r2SCAN+rVV10 predicts that titanium nitride iodide in P3m1, #156 has a density of 5.41 g/cm³, an energy above competing phases of 453 meV/atom and a cohesive energy of 4.66 eV/atom.
PBE force theorem, mean field gives MnRuCl₆ in C2/c, #15 (transition: Curie) a mean-field Curie temperature by the force theorem of 289 K.
HSE06 hybrid DFT predicts that potassium bismuth sulfide in R-3m, #166 has a computed band gap of 2.11 eV. Experimentally, KBiS2 (R-3m) has a band gap of 1.55 eV (powder, diffuse reflectance).
a learned potential gives Tl₂Pb₂Te₃ in Fdd2, #43 (pair: Pb Tl) a cost of the cheapest exchange of two atoms by a learned potential, in cells that it relaxed and DFT didn't of 0.19 eV and a height of the lowest other order in the smallest cells, or in any if it lies clearly below the crystal, by a learned potential, in cells that it relaxed and DFT didn't of 1 meV per atom.
HSE06 hybrid DFT gives thallium tetrafluoroborate in I4₁/amd, #141 an energy of formation of -2.77 eV per atom.
PBEsol+U+V predicts that FeOCl2 in P1 (element: Fe) has a mean U by linear response of 5.71 eV, a mean V to the ligands by linear response of 0.70 eV and a d share of the valence-band top by PBEsol+U+V of 0.0 %.
r2SCAN+rVV10 gives Fe₂WBr₁₂ in P-31m, #162 a density of 4.94 g/cm³, an energy above competing phases of -1 meV/atom and a cohesive energy of 3.02 eV/atom.
the Hubbard-I limit (on PBEsol, with multiplets scaled to measurement) predicts that Sm5MgBi3 in P63/mcm has a height of the empty 4f level above the Fermi level of 0.42 eV and a valence of the lanthanide in the Hubbard-I limit of 3.
r2SCAN meta-GGA predicts that KHF2 in C2 has a net moment of 0.00 μB per atom.
HSE06 hybrid DFT predicts that Ca₂Ag₃Bi₃S₈ in R-3m, #166 has a computed band gap of 1.28 eV.
r2SCAN meta-GGA predicts that YbNi₂H₇ in C2/m, #12 has a net moment of 0.00 μB per atom.
r2SCAN meta-GGA gives KMnO₂ in I-42d, #122 a density of 3.62 g/cm³, an energy above competing phases of 119 meV/atom and a cohesive energy of 4.32 eV/atom.
the free ion's multiplets gives SmBiTe in P4/nmm, #129 a free f ion's effective moment at 300 K of 1.6 μB.
r2SCAN+rVV10 predicts that YbIn₂Se₄ in Cccm, #66 has a density of 6.38 g/cm³, an energy above competing phases of 40 meV/atom and a cohesive energy of 3.72 eV/atom.
r2SCAN+rVV10 predicts that CsTl₂I₅ in R3, #146 has an energy of formation of -0.74 eV per atom.
r2SCAN+rVV10 predicts that Rb₄RaU₃O₁₂ in Cm, #8 (non-spin-polarized) has a volume of 19.3 Å³ per atom.
r2SCAN meta-GGA predicts that UIr₃B₂ in P6/mmm, #191 (remark: the magnetic order is undecided) has a net moment of 0.00 μB per atom.
r2SCAN meta-GGA gives ZrVCo in Cmcm, #63 a computed band gap of 0.00 eV.
r2SCAN+rVV10 gives ordered CoI₀.₅Br₂.₅ in P4₁2₁2, #92 a net moment of 0.00 μB per atom.
DFT (PBE) predicts that TbIrAl₄Si₂ in P4/mmm, #123 has a density of 5.97 g/cm³ and a states at Fermi level of 0.26 per eV per atom.
r2SCAN meta-GGA gives Tl₃MnFeSe₄ in C2, #5 a largest atomic moment of 3.84 μB, a magnetisation of 0.00 T and a lead of parallel spins over the best other order of -514.5 meV per magnetic atom.
an optimally tuned hybrid with spin-orbit coupling gives corundum-type gallium oxide a computed band gap of 5.36 eV. Experiment gives it a band gap of 5.1 eV (α, corundum).
DFT (PBE) predicts that Na₂OsC₂ in P-3m1, #164 has a net moment of 0.00 μB per atom.
r2SCAN+rVV10 predicts that RhHgPb in P4/mbm, #127 (non-spin-polarized) has a computed band gap of 0.00 eV.